formula & space group & case & theory & remark & result & experiment \\
\hline
Co4As4Te3Se & R3 & - & PBEsol & - & volume per atom 17 Å³ per atom & - \\
BaCaMg$_4$Bi$_4$ & Cmme & - & r²SCAN & - & a 6.467 Å; b-axis lattice constant 14.96 Å; unit-cell parameter c 12.88 Å; mass density 5.920 g/cc; average nearest-neighbor distance ⟨d$_{NN}$⟩ 3.069 Å & - \\
Cr4FeIr4 & Imm2 & - & mBEEF & doubtful: it includes the strain energy of another functional's geometry & heat of formation 0.1 eV atom⁻¹ & - \\
Ba$_2$Pb$_4$HfO$_8$ & I4/mmm & pressurized to 3 GPa & HSE06 & - & volume per atom 18 Å³ per atom & - \\
dimanganese nitride & Pnnm & - & MS2 & - & net magnetization 1.6 μB per atom & - \\
Mg$_2$Zn$_5$Se$_2$Te$_5$ & R3m & same cell size and shape as Mg$_2$Cd$_5$Se$_2$Te$_5$ & r²SCAN & - & orientationally averaged effective hole mass (harmonic average) 0.296 m_0 & - \\
ZnHgSSe & P3m1 & - & HSE06 & - & calculated direct band gap 1.297 eV & - \\
Pt$_3$HgIn$_2$ & P4/mmm & +4.5% biaxial strain parallel to (001) & r²SCAN & - & ε$_{zz}$ (z normal to the (001) plane) -8.070 % & - \\
NbCrN & P4/nmm & +1.6% biaxial strain parallel to (100) & PET-OMat-S (machine-learned potential) & - & volume per atom 12 Å³ per atom & unstrained NbCrN (P4/nmm): volume 11.36 Å³/atom (diffraction) \\
C$_6$H$_8$N$_2$O$_2$ & P2$_1$/c & pressurized to 2 GPa & HSE06+D3 & - & volume per atom 8 Å³ per atom & C6H8N2O2 (P21/c) at ambient pressure: volume 8.64 Å³/atom (173 K, diffraction) \\
SO2 & Aea2 & - & HSE06+D3 & - & calculated bandgap energy 4.5 eV & - \\
Y$_3$Co$_2$In$_3$ & P$\bar{6}$2m & - & PBEsol & doubtful: the k-mesh, or the interpolation on it, may be too coarse & a 7.258 Å; unit-cell parameter c 3.699 Å & - \\
C$_2$H$_8$N$_2$ & P2$_1$/c & pressurized to 2 GPa & DSH & - & calculated bandgap energy 8.1 eV & - \\
VFe & Imma & - & PBEsol & - & compression modulus 193 GPa & VFe (Pm-3m): bulk modulus 176 GPa (ultrasonic pulse-echo) \\
HfZrMoSe$_6$ & P312 & - & HSE06 & - & calculated bandgap energy 0.0 eV & - \\
Sn5SSe5Te4 & P3m1 & -2% biaxial strain in the (0001) plane & HSE06+D3(BJ) & - & calculated bandgap energy 0.0 eV & - \\
antiperovskite Ti$_3$InN & - & - & HSE06 & - & volume per atom 14 Å³ per atom & - \\
Pd$_9$AgBi$_2$ & P4/mmm & - & PBEsol & - & DOS near E$_F$ (about ±0.4 eV) 0.649 states/eV per atom; arithmetic mean of the Voigt and Reuss shear moduli 47.29 GPa; isotropic Young's modulus in the Voigt–Reuss–Hill (VRH) scheme 129.3 GPa; elastic stiffness constant C$_{11}$ 202.0 GPa; elastic stiffness constant C$_{12}$ 145.7 GPa; elastic stiffness constant C$_{13}$ 142.5 GPa & - \\
PbZnSSe & P6$_3$mc & - & r²SCAN & - & heat of formation -0.6 eV atom⁻¹ & - \\
Ag$_2$LiSbSe$_4$ & I$\bar{4}$2m & - & PBEsol & - & heat of formation -0.3 eV atom⁻¹ & - \\
CoCu$_4$In & F$\bar{4}$3m & - & LDA & - & net magnetization 0.2 μB per atom & - \\
ZnSc$_4$As$_4$S & R3m & under uniaxial strain of -1.5% in the [11$\bar{2}$0] direction & PBEsol & - & orientationally averaged effective hole mass (harmonic average) 1.761 m_0; E(ε) − E(0) 0.586 meV per atom; uniaxial tensile stress (negative in compression) -0.459 GPa & - \\
Ni$_3$Co$_2$ & Cmmm & - & r²SCAN & - & DOS near E$_F$ (about ±0.2 eV) 0.735 states/eV per atom; near-E$_F$ spin polarization -62.32 %; largest on-site spin moment 2.006 μ_B & - \\
C8H4Cr2O8P2 & Cmce & - & r²SCAN0 & - & calculated bandgap energy 4.1 eV & - \\
CsRbAgSb & P21/m & - & PBEsol & - & calculated direct band gap 1.115 eV & - \\
Zr4CuAl & P4/mmm & - & PET-OMat-S (machine-learned potential) & - & heat of formation -0.2 eV atom⁻¹ & - \\
Zr$_4$Ti$_4$Ag$_3$Hg & I4mm & - & PBEsol & - & volume per atom 19 Å³ per atom & - \\
Sr2SeI2 & P-3m1 & - & PET-OMat-S+D3(BJ) (machine-learned potential) & - & lowest zone-center optical phonon frequency (negative if imaginary) 46.67 cm⁻¹ & - \\
PbCuSeF & P4/nmm & - & LDA & - & heat of formation -1.1 eV atom⁻¹ & - \\
Sr$_2$TaNO$_3$ & Immm & under biaxial strain of +3% in the (001) plane, other dimensions fixed & HSE06 & doubtful: two programs disagree under PBEsol & E(ε) − E(0) 27.26 meV per atom & - \\
UNi5 & F-43m & +3% biaxial strain in the (111) plane & r²SCAN & - & a 6.774 Å; mass density 11.38 g/cc; average nearest-neighbor distance ⟨d$_{NN}$⟩ 2.477 Å; shortest U–X distance (X in the first shell) 2.766 Å; longest U bond length in the first coordination shell 2.979 Å; ε$_{zz}$ (z normal to the (111) plane) -2.601 % & unstrained UNi5 (UNi5 type (AuBe5 type), cubic, F-43m): a = 6.78 Å (X-ray diffraction); unstrained UNi5 (face-centered cubic, F-43m): density 11.31 g/cm³ \\
TaW$_3$Te$_8$ & P$\bar{6}$m2 & - & LDA & doubtful: it includes the strain energy of another functional's geometry & heat of formation -0.1 eV atom⁻¹ & - \\